First-principles data

BaSr2Ga2Si2 (barium strontium gallium silicide) (Immm, orthorhombic), (100) surface, 10.4-Å-thick slab / HSE12s (remark: doubtful: it includes the strain energy of another functional's geometry) / E_surf: 0.89 J/m2
intermetallic MoPd5 (P-62m, hexagonal), (10-10) surface, 16.5-Å-thick slab / r²SCAN / average nearest-neighbour interatomic distance: 2.712 Å / z_max − z_min of the slab's atomic positions: 15.16 Å / minimum distance between any two atoms: 2.661 Å
ordered Cd0.6Zn0.4Se (Cm, monoclinic) / HSE / computed VBM–CBM gap: 1.72 eV; vs observed: Cd0.6Zn0.4Se (alloy, hexagonal wurtzite, P63mc): band gap 2.2 eV (film, 300 K, optical transmission)
CoTeS (P3m1, trigonal), atomically thin sheet, 2-layer stack / DFT-LDA (remark: doubtful) / work function φ: 4.65 eV
Ba2TiMoO6 (barium titanium molybdenum oxide) (Fm-3m, cubic) / vdW-DF3-opt2 (remark: doubtful) / density of states within about 0.4 eV of the Fermi energy: 0.408 states/eV per atom
intermetallic CaCu2Zn2 (I4/mmm, tetragonal), (100) surface, 6.2-Å-thick slab / HSEsol / work function φ: 3.64 eV
Mn2HfWO8 (manganese hafnium tungsten oxide) (Cmmm, orthorhombic), (010) surface, 10.5-Å-thick slab / GGA-PBEsol (remark: not the ground state) / maximum atom-resolved spin moment: 3.324 Bohr magnetons
Ba2ZrTiN4 (barium zirconium titanium nitride) (P4mm, tetragonal), carbon dopant on a nitrogen site (next to 1 Zr), 1/16 substitution / GGA-PBEsol / maximum atom-resolved spin moment: 0.288 Bohr magnetons
intermetallic RuRh3Al4 (Pmmm, orthorhombic), neutral ruthenium on the rhodium site (site 1 of 2), simulation box of 32 atoms / HSE / density of states within about 0.4 eV of the Fermi energy: 0.160 states/eV per atom
MgHgZnCdS4 (Cm, monoclinic) / GGA-PBEsol / atomic volume: 22.9 Å³ per atom
RuNi6Cu (P4/mmm), neutral Cu-on-Ru antisite, 32-atom cell, from the pure elements / r²SCAN (remark: doubtful: it includes the strain energy of another functional's geometry) / formation energy E_f: -0.27 eV
intermetallic Ti2Pt2CoCu3 (Pm, monoclinic) / r²SCAN / energy of mixing ΔE_mix (reference states: TiPtCu2 and TiPtCo2, both in space group P21/m): 35.99 meV per atom
intermetallic Co2Al5 (P63/mmc, hexagonal), neutral aluminum on the cobalt site (6-fold site), simulation box of 28 atoms / GGA-PBEsol / density of states within about 0.4 eV of the Fermi energy: 0.335 states/eV per atom
Ag5Se2S (Imm2, orthorhombic), (100) surface, 8.8-Å-thick slab / r²SCAN (remark: doubtful: the cells may differ in a second way, such as a distortion that only some of them made, so their differences needn't come from the stated change) / work function φ: 5.44 eV
intermetallic Pt4PdZn5 (P4/mmm, tetragonal), (110) surface, 6.0-Å-thick slab / HSE / computed VBM–CBM gap: 0.00 eV
intermetallic MgIn2Ga (I-4m2, tetragonal), (110) surface, 6.6-Å-thick slab / SevenNet-l3i5 (machine-learned potential) / E_surf: 0.37 J/m2